DFT results

| formula | space group | method | remark | E_f [eV atom⁻¹] | experimental value |
|---|---|---|---|---|---|
| Ag3Cu2GaNi2 | Pmmm | PBEsol | doubtful: it includes the strain energy of another functional's geometry | 0.04 | - |
| LiTaO3 | R-3c | LDA | doubtful | -3.07 | LiTaO3 (rhombohedral, R3c): formation enthalpy -1416 kJ/mol (powder, 298 K, oxide melt solution calorimetry with thermochemical cycle) |